Computed values

## zinc-blende CdTe in F-43m
HSE06@PBE results
calculated smallest direct gap: 1.465 eV
experiment: band gap 1.43 eV (zincblende, 298 K)

## PtPdSi2 in Pmn21
GGA-PBEsol results
lattice parameter along the a axis: 3.539 Å
length of lattice vector b: 5.561 Å
unit-cell parameter c: 6.007 Å
density ρ: 10.05 g/cm³
average distance from each atom to its closest neighbor: 2.428 Å
smallest interatomic separation: 2.420 Å

## Mo3ReS7Te in P3m1
optB88-vdW results
mean density of states in a window of roughly ±0.4 eV centred on EF: 0.193 states/eV per atom

## Ga2AlAs2Sb in Pmn2_1, (100)-oriented surface, film 6.2 angstroms in thickness
GGA-PBEsol results
E_surf: 0.7 J/m^2

## ordered Hg0.5Zn0.5O in P3m1, (11-20)-oriented surface, film 8.3 angstroms in thickness
PET-OMat-S+D3(BJ) (machine-learned potential) results
E_surf: 0.6 J/m^2

## epsilon-Fe2N-type W2C, boron substituting for carbon (B_C) (site 1 of 2), 1 of 9 replaced
GGA-PBE results
energy of substitution: -0.1 eV

## Sn3S2Se4 in C2/m
PBE+D3(BJ) results
volume per atom: 25 Å³ per atom

## ordered PbSe0.25Te0.75 in P4/mmm
r²SCAN results
lattice parameter along the a axis: 4.563 Å
unit-cell parameter c: 12.91 Å

## MnSb in P6_3/mmc, (10-10)-oriented surface, film 6.9 angstroms in thickness
vdW-DF2 results
work function: 4.7 eV

## HfTa2C3 in Immm, (001)-oriented surface, film 4.8 angstroms in thickness
GGA-PBE results
E_surf: 3.8 J/m^2

## Al2NP in P3m1, (11-20) surface, 3.5 Å film
GGA-PBE results
ionization potential: 5.7 eV

## Mg5ZnCdSe7 in Imm2, neutral Se vacancy (site 2 of 7), 28-atom cell, from the pure elements
r²SCAN results
ΔEf: 3.1 eV

## rock-salt ZrN
GGA-PBE results
lattice parameter along the a axis: 4.600 Å
density ρ: 7.179 g/cm³
average distance from each atom to its closest neighbor: 2.300 Å
smallest interatomic separation: 2.300 Å
experiment: a = 4.578 Å, density 7.35 g/cm³ (cubic, theoretical density)

## TiSi2-type TiGe2
GGA-PBEsol results
mean density of states in a window of roughly ±0.2 eV centred on EF: 0.357 states/eV per atom

## LaFe4Sb12 in Im-3, neutral Fe-on-Sb antisite, 34-atom cell
GGA-PBE results
remark: doubtful
net spin magnetic moment per cell: 1.212 μB
maximum atom-resolved spin moment: 2.532 μB

## alpha-cristobalite SiO2, (001)-oriented surface, film 5.2 angstroms in thickness
HSE06@PBE results
calculated smallest direct gap: 5.364 eV
experiment: bulk SiO2 (P42/mnm): optical gap 8.75 eV (single crystal, 290 K, optical absorption threshold)

## A-type La2O3, (001)-oriented surface, film 6.0 angstroms in thickness
HSE results
ionization potential: 6.5 eV

## rock-salt LaSb, neutral hydrogen interstitial (H_i), 32-site supercell, μ_Sb at the Sb-rich limit
GGA-PBEsol results
ΔEf: 0.5 eV

## GeS in R3m, bismuth substituting for germanium (Bi_Ge), -3% (0001) epitaxial strain, dopant fraction 1/16
GGA-PBEsol results
remark: doubtful: it relaxed to a cell whose proportions differ from the given one's by over 8%
energy of substitution: 0.6 eV

## Ni3Fe in Pmmn, (100)-oriented surface, film 6.1 angstroms in thickness
GGA-PBE results
mean density of states in a window of roughly ±0.2 eV centred on EF: 1.202 states/eV per atom
spin polarization ratio near the Fermi energy: -71.07 %
maximum atom-resolved spin moment: 2.939 μB

## Ru2Ir, (0001)-oriented film, slab thickness ca. 13 Å, Miller indices {111} in the underlying cubic lattice, Fe substitution at the outermost Ru positions
RPBE results
mean density of states in a window of roughly ±0.2 eV centred on EF: 1.202 states/eV per atom
spin polarization ratio near the Fermi energy: -32.25 %
maximum atom-resolved spin moment: 2.835 μB

## MgTa2O6 in Amm2
r²SCAN results
remark: doubtful
orientationally averaged effective hole mass (harmonic average): 3.165 m0

## rock-salt ErP
r²SCAN results
maximum atom-resolved spin moment: 2.860 μB
experiment: ordered moment 5.7 μB (powder, for Er, neutron diffraction)

## TiNiSi2, (100)-oriented film, ~8 Å thick, indexed on the ordered crystal's axes, outermost Ti replaced by Hf
r²SCAN results
work function: 4.1 eV